GGA-PBEsol gives Ag2Pt5 (#139) an elastic modulus C33 of 267.0 GPa, an elastic modulus C44 of 78.15 GPa, a VRH Poisson's ratio of 0.369, a longitudinal sound speed in the polycrystalline material of 4.067 km s⁻¹, a transverse wave speed cT in a polycrystalline solid of 1.853 km s⁻¹ and a Debye temperature from elastic wave velocities of 249.8 K. EAM (force field) gives AgTiZr (#123) (remark: without LO-TO splitting) a highest phonon wavenumber at q = 0 (without LO–TO splitting) of 238 cm-1. PBEsol+D3(BJ) predicts that black P (Cmce) has a theoretical VBM–CBM gap of 0.0 eV. Measurements on it find a band gap of 0.3 eV (black phosphorus, bulk). PBEsol+D3 predicts that CsLi2Mg2O4Rb (#8) (remark: doubtful: it includes the strain energy of another functional's geometry) has an E_f of -2.1 eV per atom. rSCAN gives Pt3Cu (I4/mmm) an E_f of -0.1 eV per atom. r²SCAN+rVV10 predicts that Br4Cs4FrH (#87) (+3% uniaxial strain along [100], other dimensions held) has a ΔE vs. the undeformed cell of 3.005 meV per atom and a σ_uniaxial (tensile > 0) of 0.677 GPa. PET-OMat-S (machine-learned potential) gives Ge2PtYZn (#22) a V/N of 18 A^3/atom. r²SCAN gives ordered Ga0.2Al0.8As (#82) a hole eff. mass (directional harmonic avg.) of 0.241 m0. HSE predicts that Co5In3 (#229) (remark: doubtful) has a V/N of 16 A^3/atom. r²SCAN gives C3TiVW (#156) a V/N of 10 A^3/atom. SCAN0 gives AgAlO2 (#33) (+4.5% uniaxial strain along [001]) a theoretical VBM–CBM gap of 3.4 eV. Experimentally, unstrained AgAlO2 (Pna21) has a band gap of 2.95 eV (powder). r²SCAN+D3(BJ)+SOC gives PtV6W (#139) an average DOS within approximately ±0.2 eV of the Fermi level of 0.616 states/eV per atom.